| Formula | Symmetry | Case | Functional | Result | experimental value |
|---|---|---|---|---|---|
| HfZr4Se10 | C2/m | ultrathin sheet, 2 layers | rVV10 | cleaving energy 0.42 J m-2 | - |
| ScMoO2 | R-3m | - | r2SCAN meta-GGA | mean atomic volume 12.6 Å3/atom | - |
| CdHg3Te4(11-20) | R3m | 11.5 Å film | GGA-PBEsol | surface energy per unit area 0.20 J m-2 | - |
| WTa2Nb4 | C2/m | - | r2SCAN meta-GGA | density of states within about 0.4 eV of the Fermi energy 1.166 states/eV per atom; formation energy referenced to the C2/m phases of WNb6 and WTa6 -1.691 meV/atom | - |
| hexagonal WC | P-6m2 | - | HSE12 | calculated band-gap energy 0.00 eV | band gap = 0 eV (a metal, no gap) |
| Hf2TaNbGe2(100) | Immm | 3.8 Å film | GGA-PBEsol | surface energy per unit area 2.44 J m-2 | - |
| Sc2TaNbGe2 | - | film, in (001) orientation,, about 15 Å thick | PBEsol+SOC | density of states within about 0.2 eV of the Fermi energy 0.871 states/eV per atom | - |
| YZr2Ni9 | R-3m | - | SevenNet-l3i5 (machine-learned potential) | E_f -0.43 eV atom⁻¹ | - |
| Ag2HgSiSeTe3 | Cm | - | HSE06 hybrid DFT | lattice parameter a 8.870 angstrom; cell length b 8.773 angstrom; unit-cell parameter c 7.587 angstrom; mass per unit volume 6.217 g/cm³; mean distance to the closest neighbouring atom 2.530 angstrom; angle β between the conventional lattice vectors a and c 124.9 degrees | - |
| Zr2TiN | Immm | - | r2SCAN meta-GGA | density of states within about 0.4 eV of the Fermi energy 0.680 states/eV per atom | - |
| GeSe | R-3m | - | rVV10 | calculated band-gap energy 0.00 eV | GeSe (Pnma): band gap = 1.2 eV (optical) |
| La3CrAl3Ge2 | P31m | neutral vacancy on the Ge sublattice, 27-atom cell | GGA-PBEsol | density of states within about 0.4 eV of the Fermi energy 0.546 states/eV per atom; spin polarization ratio near the Fermi energy -4.34 %; net spin magnetization integrated over the cell 8.074 Bohr magnetons; highest spin moment of any atom 2.709 Bohr magnetons | - |